First-principles data

Stillinger-Weber (force field) gives tetragonal HgSe (mercury selenide) (P4_2/mnm) an atomic volume of 30 A^3/atom. As measured, HgSe (F-43m) has a volume of 28.07 Å³/atom (diffraction).

CHGNet 0.3.0 (machine-learned potential) gives BeP2 (P21/c) (-0.5% biaxial strain in the (010) plane) an atomic volume of 16 A^3/atom.

DFT (LDA) gives tetragonal MgGa2Te4 (I422) an atomic volume of 28 A^3/atom.

r2SCAN+D3(BJ) gives orthorhombic Cu2Te (copper(I) telluride) (Cmcm) ((010) biaxial strain, ε = +2%) an atomic volume of 19 A^3/atom.

PET-OMAD-S (machine-learned potential) predicts that orthorhombic Bi5SeS4 (Immm) has an atomic volume of 25 A^3/atom.

r2SCAN+rVV10 gives monoclinic Bi3SbSe2Te4 (Pm) an atomic volume of 33 A^3/atom.

MACE-MPA-0 (machine-learned potential) gives monoclinic Ta2Ti3 (C2/m) (remark: doubtful: it relaxed to a cell whose proportions differ from the given one's by over 8%) an atomic volume of 18 A^3/atom.

DFT-PBEsol gives rhombohedral La5As4Bi (R-3m) an atomic volume of 30 A^3/atom.

DFT-r2SCAN gives orthorhombic RbScGaF7 (Amm2) (-1.2% [001] uniaxial strain) an atomic volume of 13 A^3/atom.

DFT-HSE06 predicts that tetragonal SnSe (tin selenide) (I4/m) ((001) biaxial strain, ε = -0.8%) has an atomic volume of 34 A^3/atom. Measurements on unstrained SnSe (Fm-3m) find a volume of 27.27 Å³/atom (diffraction).

DFT-PBEsol predicts that orthorhombic Ca2AlGaN2 (Pmma) has an atomic volume of 16 A^3/atom.

r2SCAN+D3(BJ)+SOC predicts that ullmannite-type IrBiS (-2.4% [001] uniaxial strain) has an atomic volume of 19 A^3/atom.

r2SCAN+D3(BJ)-ATM gives Al5GaN5As (P1) an atomic volume of 12 A^3/atom.

DFT-r2SCAN gives orthorhombic Ti3Si (Pmmn) an atomic volume of 15 A^3/atom.

DFT-r2SCAN gives tetragonal ScRhIn5 (P4/mmm) an atomic volume of 22 A^3/atom.

rev-vdW-DF2 predicts that trigonal Sc5SbS4Te5 (P3m1) has an atomic volume of 26 A^3/atom.